formula; space group; system; method; remark; result; experiment
1T-HfS2; -; -; DD-r2SCANH with spin-orbit coupling; -; difference between the lowest direct and fundamental band gaps (E_dir − E_g) in DD-r2SCANH 1.01 eV; -
SrSi6N8; Imm2, no. 44; -; DFT (r2SCAN); -; average volume per atom 11.7 Å3/atom; volume 11.64 Å³/atom (diffraction)
Tl2HgSnS4 (thallium mercury tin sulfide); I-42m, no. 121; -; r2SCAN+rVV10; -; static k value 30.3; -
spinel ZnGa2O4; Fd-3m; -; hybrid DFT (HSE06); -; average volume per atom 10.3 Å3/atom; -
Sr2Zn3O5 (strontium zinc oxide); Immm, no. 71; -; hybrid DFT (HSE06); -; theoretical band gap 2.01 eV; -
SrCuF4; I4/mcm; -; hybrid DFT (HSE06); without scattering by spins; "lattice contribution to the a-axis thermal conductivity at 300 K (HSE06 + BTE) 3.52 W/m·K; HSE06 phonon thermal conductivity in the b direction at 300 K from Boltzmann transport theory 3.52 W/m·K; lattice thermal conductivity along the c axis at 300 K (BTE, HSE06) 3.79 W/m·K; average isotopically pure lattice thermal conductivity at 300 K (BTE, HSE06) 3.62 W/m·K; highest principal lattice thermal conductivity at 300 K from the Peierls–Boltzmann equation with the HSE06 hybrid functional 3.79 W/m·K"; -
Cu2Mg3O2(AsO4)2; P-1, no. 2; -; r2SCAN+U; -; "highest magnetic moment on any atom 0.68 Bohr magnetons; magnetisation μ_0M 0.00 T; energy of the lowest non-ferromagnetic order relative to the ferromagnetic state -2.1 meV per magnetic atom"; -
LiVO3 (lithium vanadium oxide); R-3, no. 148; -; DFT (r2SCAN); -; incompressibility 101 GPa; -
intermetallic La3NiGa; Pmc21, no. 26; spin-orbit: if heavy; DFT (r2SCAN); -; "ρ_ph(300 K) along the most conductive axis 241.36 μΩ·cm; maximum-to-minimum directional resistivity ratio 1.57; phonon-limited resistivity at 77 K from the Ziman formula (r2SCAN, including any spin-orbit correction) 65.64 μΩ·cm; phonon-limited TCR at 300 K (r2SCAN, including any SOC correction) 0.339 % per K; r2SCAN Drude scattering time τ of electrons at 300 K, including any SOC correction 3.1 fs; r2SCAN plasma energy including any spin-orbit correction 2.35 eV"; -
intermetallic Hf2ReAg; P4/mmm, no. 123; -; the Boltzmann equation for a metal (on r2SCAN's electron-phonon coupling, with PBEsol's spin-orbit correction); -; "electron mean free path λ at 300 K (r2SCAN, with any SOC correction) 4.4 nm; phonon-limited electrical resistivity at 300 K (r2SCAN, including any spin-orbit correction) 31.64 μΩ·cm; electrical resistivity of a square nanowire 8 nm wide at 300 K (r2SCAN, with any SOC correction) 31.4 μΩ·cm; r2SCAN Drude scattering time τ of electrons at 300 K, including any SOC correction 8.5 fs; maximum-to-minimum directional resistivity ratio 1.56; ρ_ph(300 K) along the most conductive axis 24.06 μΩ·cm"; -
sulvanite-type Cu3TaS4; P-43m, no. 215; temperature: 300, mass of: Cu, mass: 32.0; Boltzmann equation in r2SCAN, with Cu's mass set to 32; -; "Tr(κ_ph)/3 at T = 300 K from the phonon Boltzmann equation at the r2SCAN level, with one atomic species assigned a different mass 6.10 W/m·K; lattice thermal conductivity along the most conductive direction at 300 K (BTE, r2SCAN, atomic mass of one element changed) 6.10 W/m·K; lattice thermal conductivity along the least conductive direction at 300 K (BTE, r2SCAN, one element's atomic mass modified) 6.10 W/m·K; κ_lat anisotropy ratio (max/min) at 300 K from the r2SCAN phonon BTE with mass substitution on a single element 1.00; orientationally averaged lattice thermal conductivity κ_l at 300 K with monoisotopic elements and mass substitution on one species (Peierls–Boltzmann equation, r2SCAN) 6.13 W/m·K; mean relative phonon linewidth at 300 K (BTE, r2SCAN, one element's mass changed) 2.19 %"; -
chalcopyrite CuGaTe2; I-42d; -; HSE06 with spin-orbit coupling; -; "ΔE_g (smallest vertical gap minus band gap, HSE06 with SOC) 0.00 eV; decrease in the HSE06 bandgap on including SOC 0.25 eV"; -
MgCd7O8 (magnesium cadmium oxide); P3m1, no. 156; -; strained cells' levels (r2SCAN, without spin-orbit coupling); -; conduction-band deformation potential 1.2 eV; -
Gd3CuO6 (gadolinium copper oxide); Amm2, no. 38; -; r2SCAN+U, with HSE06's ε∞; -; "maximum zone-center phonon frequency with LO-TO splitting 680 cm-1; zero-frequency birefringence 0.158"; -
LaCrAsO6; Cc; -; Boltzmann equation in r2SCAN+U; -; "coherence fraction κ_C/κ_L at 300 K (r2SCAN+U, BTE) 11.86 %; mean phonon Γ/ω (r2SCAN+U, 300 K) 2.4 %"; -
rock salt PaAs; -; -; r2SCAN, from the optical spectrum; -; plasma frequency of the conduction electrons 2.61 eV; -
Ti3AuO (titanium gold oxide); Pm-3m, no. 221; -; r2SCAN+DMFT at 600 K with no U on the anions, paramagnetic, from the conductivity under 0.5 eV; -; plasma energy ħω_p from σ_1(ω) below 0.5 eV in dynamical mean-field theory 4.06 eV; -
intermetallic UCo2Ga; P21/m, no. 11; -; DFT (r2SCAN); -; "highest magnetic moment on any atom 1.21 Bohr magnetons; magnetisation μ_0M 0.00 T; magnitude of the spin polarization at the Fermi level 0.00 %"; -
FeNbTe3 (iron niobium telluride); P21/m, no. 11; -; r2SCAN+rVV10; -; average volume per atom 26.8 Å3/atom; -
MnSnF6; R-3; -; r2SCAN+rVV10; without scattering by spins; "lattice thermal conductivity along the a axis at 300 K from the Boltzmann transport equation with r2SCAN 4.02 W/m·K; BTE-calculated b-direction phonon thermal conductivity κ_ph at 300 K in r2SCAN 4.02 W/m·K; phonon thermal conductivity along the c axis at 300 K from r2SCAN Boltzmann transport calculations 5.60 W/m·K; isotope-pure κ_ph at T = 300 K, averaged over directions (BTE, r2SCAN) 4.56 W/m·K; lattice thermal conductivity along the most conductive direction at 300 K (BTE, r2SCAN) 5.60 W/m·K"; -
Ti4CN; Imma; -; DFT (r2SCAN); -; average volume per atom 12.8 Å3/atom; -
GaAl2As3; Cc; -; Boltzmann equation in r2SCAN; -; "lattice thermal conductivity anisotropy ratio κ_max/κ_min at 300 K (BTE, r2SCAN) 1.13; lowest principal lattice thermal conductivity at 300 K from the phonon Boltzmann equation with r2SCAN force constants 37.68 W/m·K; mean phonon Γ/ω at 300 K (r2SCAN BTE) 0.33 %; direction-averaged lattice contribution to the thermal conductivity at 300 K from Boltzmann transport theory at the r2SCAN level 40.77 W/m·K; direction-averaged κ_L (r2SCAN, 300 K, 20 nm grains) 4.98 W/m·K"; -
SrNi5P2 (strontium nickel phosphide); Immm, no. 71; -; DFT (r2SCAN); -; "modulus of rigidity 62 GPa; tensile modulus 159 GPa"; -
AgScSeS; P3m1, no. 156; -; DFT (r2SCAN); -; ε_∞ (r2SCAN) 7.94; -
Pb2Ti3O8 (lead titanium oxide); C2/m, no. 12; -; DFT (r2SCAN); -; ε_inf 5.72; -
BaGeS3; P21/c, no. 14; -; DFT (r2SCAN); -; lattice thermal conductivity along the most conductive direction at 300 K (BTE, r2SCAN) 1.14 W/m·K; -
(111)-oriented intermetallic Pd7Au surface; Fm-3m, no. 225; -; DFT (r2SCAN); -; surface energy per unit area 1.47 J/m^2; -
Mg3HgO4 (magnesium mercury oxide); Pmn21, no. 31; -; strained cells' stresses (r2SCAN); -; longitudinal modulus M passed to AMSET 168 GPa; -
LiVP2O7; P21; (11-1) surface; r2SCAN+rVV10; may be polar; surface energy per unit area 1.12 J/m^2; -
MgSc2S3 (magnesium scandium sulfide); I4/mmm, no. 139; -; DFT (r2SCAN); -; "lowest plasma energy E_p over electric-field directions 1.08 eV; ratio of the second-largest to the largest principal plasma energy 1; solar-weighted absorptance of a planar surface 47 %; visible light transmittance of a film 200 nm thick 0.00 %; quasi-static Q_LSPR (−ε_1/ε_2) at 555 nm 0.11; R at 555 nm 42 %"; -
ZrW7; P4/mmm; -; DFT (r2SCAN); -; net magnetization 0.00 Bohr magnetons per atom; -
intermetallic NiRh2Zn3; P4/mmm, no. 123; -; DFT (r2SCAN); -; average volume per atom 12.7 Å3/atom; -